Computed values

CsSnI3 [Pnma] was studied in hybrid DFT (HSE06), where its mean atomic volume equals 46.4 Å3/atom. Experiment gives it a volume of 43.59 Å³/atom (300 K, diffraction). Ti5Fe4Cu [P4/mmm] was studied in DFT (r2SCAN), where its mean atomic volume equals 13.3 Å3/atom. A neutral silver monovacancy in Ag8BiTe6 [R-3] (Ag-rich) was studied in r2SCAN+rVV10, where its formation enthalpy equals 0.71 eV. Within DFT (r2SCAN), Ca2HfO4 [Pbam] is found to have a heat of formation of -3.55 eV/atom. Mo2SeS3 [P3m1] was studied in r2SCAN+rVV10, where its compression modulus equals 56 GPa. Within r2SCAN+rVV10, Cs3P2I9(10-12) [P-3m1] is found to have a surface energy γ of 0.19 J/m². Ga2MoO6 [P42/mnm] was studied in G0W0 with the Bethe-Salpeter equation (from r2SCAN), where its theoretical optical gap E_opt from G_0W_0 plus the Bethe-Salpeter equation equals 1.76 eV, its energy of the lowest-lying direct excitonic state at the G₀W₀+BSE level equals 1.76 eV and its theoretical exciton binding energy included in the optical gap equals 0.27 eV. CsNb6Te8(10-10) [P-3] was studied in the study of adsorption in HSE06 (starting from r2SCAN+rVV10's structures), where its ΔE_ads(CO) at the HSE06 level equals -2.34 eV.